* Cs2MnBr6 (Fm-3m): PBEsol ΔHf -1.35 eV atom⁻¹
* orthorhombic NiPd4Ag3 (Fmmm): MACE-MPA-0 (machine-learned potential) ΔHf 0.03 eV atom⁻¹
* monoclinic RuOsTe2Se2 (C2): r²SCAN theoretical band-gap energy 0.00 eV
* monoclinic ordered InAs0.5Sb0.5 (Pm), P-for-Sb substitution (P_{Sb}) (site 3 of 3), site fraction 1/6: HISS theoretical widest gap in the density of states around EF 0.497 eV, theoretical gap between the highest occupied and lowest unoccupied levels 0.497 eV [experiment: InAs0.5Sb0.5 (alloy, zinc blende, F-43m): band gap 0.11 eV (film, 5 K, magneto-infrared transmission)]
* Zn4SeTe3 (P-43m), Sb substituting for Zn, 1 in 16: PBEsol theoretical widest gap in the density of states around EF 1.031 eV, theoretical gap between the highest occupied and lowest unoccupied levels 0.000 eV
* orthorhombic Sr3InAlSi2 (Imm2), (010) slab, 7.2 Å slab: PBEsol work function Φ 3.25 eV
* orthorhombic Fe3Co4NiB4 (Cmm2), Zn-for-Fe substitution (Zn_{Fe}) (next to 4 B, 8 Co, 1 Fe and 2 Ni), site fraction 1/9: r²SCAN energy of substitution 0.96 eV
* PtS (P42/m), Cr substituting for Pt (site 3 of 3), 1 in 16: PBEsol total spin magnetic moment of the cell 4 μ_B, max. atomic spin moment ms 3.248 μ_B
* Al7P6As (R3m), neutral P vacancy (site 3 of 6), 56-atom cell: HSE06 (remark: doubtful) theoretical widest gap in the density of states around EF 0.738 eV, total spin magnetic moment of the cell 0.500 μ_B, max. atomic spin moment ms 0.049 μ_B
* tetragonal Ca2MgPt4Al3 (P-4m2), Cd-for-Mg substitution (Cd_{Mg}), site fraction 1/4: HSE06 D(E) averaged from about 0.4 eV below to about 0.4 eV above EF 0.332 states/eV per atom
* trigonal WTiSiC3 (P3m1): r²SCAN a-axis lattice constant 3.178 Å, cell parameter along the c axis 8.299 Å
* Hf3GeCN (P-3m1), O substituting for N, 12.5% O: PBEsol D(E) averaged from about 0.4 eV below to about 0.4 eV above EF 0.312 states/eV per atom
* Li2PbO3 (C2/c), (010) surface, 4.6 Å film: HSE06 valence band maximum below the vacuum level 6.12 eV
* cubic V6RuPd (Pm-3), neutral Pd antisite on the Ru site (Pd_{Ru}), periodic cell with 32 atoms: r²SCAN average outward breathing displacement of the defect's nearest neighbours 0.033 Å, largest displacement of a host atom 0.036 Å
* Nb2SC MAX phase, (11-20) slab, 8.2 Å slab: r²SCAN E_surf 2.06 J m-2
* orthorhombic Ti3InN (Cmmm), neutral N self-interstitial (N_{i}), 30-atom supercell, referenced to the pure elements: vdW-DF-C09 (remark: doubtful: it includes the strain energy of another functional's geometry) energy of formation -2.28 eV
* orthorhombic BaAlInPo4 (I222): BEEF-vdW ΔHf -0.63 eV atom⁻¹
* InN (F-43m): PBE0 theoretical widest gap in the density of states around EF 1.124 eV, theoretical gap between the highest occupied and lowest unoccupied levels 1.124 eV [experiment: band gap 0.61 eV (zincblende, direct)]
* tetragonal HfNiSi2 (P4/nmm), Ag-for-Ni substitution (Ag_{Ni}), site fraction 1/8: r²SCAN+rVV10 D(E) averaged from about 0.4 eV below to about 0.4 eV above EF 0.558 states/eV per atom
* cubic niobium(IV) carbide, Cl-for-C substitution (Cl_{C}), site fraction 1/16: PBEsol energy of substitution 1.42 eV
* monoclinic Pd2AsSe (P21/c): TM D(E) averaged from about 0.4 eV below to about 0.4 eV above EF 0.483 states/eV per atom
* VAu3 (P63/mmc), (0001) surface, 4.6 Å film: PBEsol (remark: not the ground state) D(E) averaged from about 0.2 eV below to about 0.2 eV above EF 1.216 states/eV per atom, spin polarisation near the Fermi level 68.43 %, max. atomic spin moment ms 2.283 μ_B
* trigonal CoAuCuSn3 (P-3m1), (10-10) slab, 10.6 Å slab: PBEsol E_surf 1.05 J m-2
* RuIr3 (R-3m): TM D(E) averaged from about 0.2 eV below to about 0.2 eV above EF 0.921 states/eV per atom, average electron speed at the Fermi level 6.429 10⁵ m/s